| crystal | space group | system | method | cell volume per atom [A^3/atom] | lab value |
|---|---|---|---|---|---|
| Cu2Se | P-1 | ISPIN = 1 | r2SCAN+rVV10 | 16.2 | Cu2Se (F-43m): volume = 16.60 Å³/atom (diffraction) |
| Al2O3 | R-3m | - | DFT-r2SCAN | 10.8 | Al2O3 (R-3c): volume = 8.50 Å³/atom (diffraction) |
| CoPdGa3 | P3m1 | - | DFT-r2SCAN | 14.7 | - |
| Au3FSe | P1 | - | r2SCAN+rVV10 | 19.0 | - |
| CaGeO3 | I41/a | - | DFT-r2SCAN | 12.1 | CaGeO3 (Pnma): volume = 10.32 Å³/atom (diffraction) |
| cementite-type Pd3Si | - | - | revTPSS | 14.2 | - |
| LuYMnAl3 | P63mc | - | DFT-r2SCAN | 19.5 | - |
| GeRu2O5 | C2/c | - | DFT-r2SCAN | 10.4 | - |
| MnScTi2 | C2/m | - | DFT-r2SCAN | 17.4 | - |
| H27Li4Pt9 | P-3m1 | - | DFT-r2SCAN | 9.1 | - |
| AgFeO4Se | P212121 | - | r2SCAN+U+rVV10 | 12.9 | - |
| InMo2O2 | R-3m | - | DFT-r2SCAN | 13.8 | - |